First-principles data

At the PBEsol level, HfTiZr<sub>6</sub>Pd<sub>4</sub> (I4mm, #107) shows a bulk modulus B<sub>0</sub> of 138 GPa.

At the LDA level, Ti<sub>2</sub>PtNiAl<sub>2</sub> (P-6m2, #187) shows an atomic volume of 13.9 A^3/atom.

At the rigid-ion Morse (force field) level, magnesium metagermanate (R32, #155) (lattice parameters set to MgSiO<sub>3</sub> values) shows a frequency of the lowest Γ-point optical mode (negative values denote imaginary frequencies) of 232.5 cm⁻¹.

According to r²SCAN, Rb<sub>2</sub>NaAsF<sub>6</sub> (Fm-3m, #225) has an atomic volume of 16.1 A^3/atom.

At the PET-MAD-S 1.6 (machine-learned potential) level, cesium hexafluoroaurate (R-3m, #166) (under biaxial strain of +1% in the (0001) plane, other dimensions fixed) (remark: without LO-TO splitting) shows an ω<sub>max</sub>(Γ) of 614 cm⁻¹. When unstrained CsAuF6 (R-3) is measured, the highest zone-centre phonon is 640 cm⁻¹ (powder, infrared absorption).

According to PBEsol, niobium arsenide (I4<sub>1</sub>md, #109) ([100], [001] shear strain component = +1.8%) has an E(ε) − E(0) of 1.201 meV per atom and a shear stress of 1.422 GPa.

According to r²SCAN, Ti<sub>4</sub>PAsBi<sub>2</sub> (P2/m, #10) has a frequency of the lowest Γ-point optical mode (negative values denote imaginary frequencies) of 65.23 cm⁻¹.

According to PBEsol, WGeSi (I4mm, #107) has an average DOS within approximately ±0.2 eV of the Fermi level of 0.156 states/eV per atom, an average Fermi velocity of 5.018 10⁵ m/s, a G<sub>H</sub> of 167.3 GPa, a Young's modulus (Voigt–Reuss–Hill average) of 396.9 GPa, a ħω_p (directional average) of 2.794 eV and an ab-plane unscreened plasma frequency of 2.615 eV.